Simulation summary

MACE-MPA-0 (machine-learned potential) predicts that La3Ag3Bi4 (space group I-43d) has a shear modulus (VRH average) of 28.85 GPa, a Hill-averaged Young's modulus of 73.52 GPa, an elastic stiffness constant C11 of 90.06 GPa, an elastic stiffness constant C12 of 36.29 GPa, an elastic stiffness constant C44 of 30.25 GPa and a Poisson's ratio (Voigt–Reuss–Hill average) of 0.274.
SevenNet-l3i5 (machine-learned potential) predicts that W3GeSi5 (space group I4mm) has a volume of 14.0 A^3/atom.
PBEsol+D3 predicts that tetrafluoromethane (space group Fdd2) has a theoretical band gap E_g of 10.73 eV.
HSE predicts that CoCaF₆ (space group R-3m) (on the lattice of BaCoF6) has a theoretical band gap E_g of 2.68 eV.
r2SCAN+D3(BJ) gives C₁₄H₄Te₁₂ (space group P-1) a unit cell dimension a of 6.871 Å, a unit-cell parameter b of 6.900 Å, a lattice parameter c of 14.07 Å, a volumetric mass density of 4.517 g/cm³, a mean nearest-neighbour distance of 1.576 Å and a shortest bond length from H to its first coordination sphere of 1.087 Å.
HSE gives Zr₂N₂Te (space group Immm) a volume of 19.4 A^3/atom.
r²SCAN gives La3Zr3Pd8 (space group R3) a volume of 20.7 A^3/atom.
LAK gives TiHfGe (space group P4/nmm) an average DOS within approximately ±0.2 eV of the Fermi level of 0.761 states/eV per atom.
N12 predicts that CaNaSb (space group F-43m) has an enthalpy of formation of -0.56 eV per atom.
r²SCAN predicts that Ag₆CaGe₂ (space group P4/mmm) has a volumetric mass density of 8.050 g/cm³, a mean nearest-neighbour distance of 2.704 Å, a unit cell dimension a of 4.358 Å, a lattice parameter c of 9.044 Å and an average distance from the Ge site to its 5 nearest neighbors of 2.576 Å.
r²SCAN gives TiV₂Si₂C₅ (space group P3m1) (on the lattice of W2TiSi2C5) a magnetic moment of 0.06 μB per atom.
PET-OMAD-S (machine-learned potential) predicts that Zn₂Hg₂MgSe₅ (space group I-4m2) has an elastic stiffness constant C44 of 23.26 GPa, a Poisson's ratio (Voigt–Reuss–Hill average) of 0.354, a polycrystalline longitudinal sound velocity of 3.527 km s⁻¹, a polycrystalline shear wave velocity of 1.678 km s⁻¹ and a Debye temperature from elastic constants of 190.8 K.
GGA-PBEsol predicts that TiSc₂N₃ (space group P-3m1) has a volume of 10.4 A^3/atom.
AM05 predicts that NaCl-type indium(III) phosphide has a volume of 20.7 A^3/atom. In experiments on InP (F-43m), the volume is 25.03 Å³/atom (diffraction).
BLYP predicts that NaCuS (space group P63/mmc) has a hole conductivity effective mass (directional harmonic mean) of 0.271 m0.
LDA gives Cu₂BeGeS₄ (space group I-4) (remark: doubtful: it includes the strain energy of another functional's geometry) an enthalpy of formation of -0.62 eV per atom.
r²SCAN predicts that Si₅GeSn₄ (space group R3m) has a volume of 26.0 A^3/atom.
GGA-PBEsol predicts that Cu₃Ag₅ (space group Amm2) (+0.8% uniaxial strain along [010]) has a volume of 14.7 A^3/atom.
GGA-PBEsol predicts that AlB₄NP₄ (space group R3m) (at 5 GPa) has a volume of 11.2 A^3/atom.
GGA-PBEsol predicts that Sn₂SiGe₅C₂ (space group Cm) (+2% biaxial strain in the (001) plane, other dimensions held) has an average DOS within approximately ±0.2 eV of the Fermi level of 0.077 states/eV per atom, a strain energy per atom of 8.527 meV per atom and a mean biaxial stress (tension positive) of 3.563 GPa.
LDA gives CuSbTe (space group Pmn2₁) (remark: doubtful: it includes the strain energy of another functional's geometry) an enthalpy of formation of 0.02 eV per atom.
GGA-PBEsol predicts that Co2In (space group P63/mmc) has an enthalpy of formation of 0.31 eV per atom.
r²SCAN gives NiTa₇ (space group I4/mmm) a volumetric mass density of 16.02 g/cm³, a mean nearest-neighbour distance of 2.794 Å, a unit cell dimension a of 4.559 Å, a lattice parameter c of 13.22 Å and an average distance from the Ta site to its 8 nearest neighbors of 2.820 Å.
r2SCAN+rVV10 predicts that ZrMgTe₂ (space group P6₃/mmc) has a volume of 25.1 A^3/atom.
r²SCAN predicts that 33R-silicon carbide (+2.4% biaxial strain in the (10-10) plane, other dimensions held) has a hole conductivity effective mass (directional harmonic mean) of 0.630 m0, a strain energy per atom of 21.03 meV per atom and a mean biaxial stress (tension positive) of 13.05 GPa. Experiment gives unstrained SiC (α, hexagonal, P63mc) a hole mass of 1 m_e.
SevenNet-l3i5 (machine-learned potential) predicts that Mn3Fe3Co2Ni2 (space group P4mm) has a volume of 10.9 A^3/atom.
rVV10 gives C₁₇H₂₂B₁₀ (space group P-1) (at 1.5 GPa) (remark: without LO-TO splitting) an ω_max(Γ) of 3168 cm⁻¹.
GGA-PBEsol predicts that Cd3Hg2Se5 (space group Imm2) has a compression modulus of 52 GPa.
GW (G₀W₀@HSE06) gives ilmenite cadmium metastannate (+2.4% uniaxial strain along [1-100]) a theoretical minimum direct energy gap of 3.084 eV. Experiment gives unstrained CdSnO3 (ilmenite, R-3) a band gap of 3.07 eV.
GGA-PBEsol predicts that Ni₃PdS₄ (space group P-43m) has an enthalpy of formation of -0.23 eV per atom.
r²SCAN predicts that ZnSc₂Sb₄ (space group P-4m2) (-1.6% biaxial strain in the (001) plane) (remark: doubtful) has a strain energy per atom of 5.556 meV per atom.
optB86b-vdW predicts that Cu₄IrTa (space group F-43m) has an average DOS within approximately ±0.2 eV of the Fermi level of 0.232 states/eV per atom.